Simulation summary

Crystal  Space group  System  Functional  Remark  Result  measured
Ag₃Zr₂  I4/mmm  -  HISS  -  calculated E_gap 0.00 eV  -
RbGe₂N₂I₃  Pmmn  -  DFT-r2SCAN  doubtful: it includes the strain energy of another functional's geometry  ΔHf -0.04 eV atom⁻¹  -
GeSi₃  P-6m2  (0001)-plane biaxial strain: -3%  DFT-r2SCAN  -  average volume per atom 19.6 Å3/atom  -
GaIn₂P₃  P3m1  (0001)-plane biaxial strain: -2.25%  DFT-r2SCAN  -  lowest optical phonon frequency at Γ (imaginary shown as negative) 50.44 cm⁻¹; lattice thermal conductivity at room temperature, averaged over x, y and z 38.96 W/m-K; lattice thermal conductivity perpendicular to the c axis at room temperature 39.83 W/m-K; lattice contribution to the c-axis thermal conductivity at room temperature 37.22 W/m-K; mean phonon thermal conductivity κph at room temperature, excluding phonon-isotope scattering 39.83 W/m-K  -
anatase titanium dioxide  -  (100)-plane biaxial strain: +2%  GFN1-xTB (tight binding)  -  average volume per atom 10.4 Å3/atom  unstrained TiO2 (I41/amd): volume 11.36 Å³/atom (diffraction)
Mg₂SSe  P-4m2  (100)-plane biaxial strain: +1%  M05  -  calculated Eg (direct) 5.192 eV  -
AlTi₂W  P4₂/mmc  -  r2SCAN-L  -  DOS within ~0.2 eV of EF 1.469 states/eV per atom  -
LiCsCl₂  P4/nmm  -  DFT-r2SCAN  -  ΔHf -2.17 eV atom⁻¹  -
InGa3Sb4  P-43m  -  PBEsol0  -  calculated Eg (direct) 1.141 eV  Ga0.75In0.25Sb (alloy, F-43m): band gap 0.5 eV (polycrystal, 300 K, electrical and optical)
chalcopyrite magnesium silicon arsenide  -  -  rMS-RPBEl  -  ΔHf -0.34 eV atom⁻¹  -
Al₅GaSbAs₅  P3m1  (0001)-plane biaxial strain: -4.5%  TPSSh  -  average volume per atom 22.4 Å3/atom  -
orthorhombic Cu₃AsS₄  -  +1% (100) biaxial strain, out-of-plane dimension fixed  DFT-PBEsol  -  DOS within ~0.4 eV of EF 0.239 states/eV per atom; ΔE vs. the undeformed cell 2.242 meV per atom; mean in-plane stress (negative in compression) 1.946 GPa  -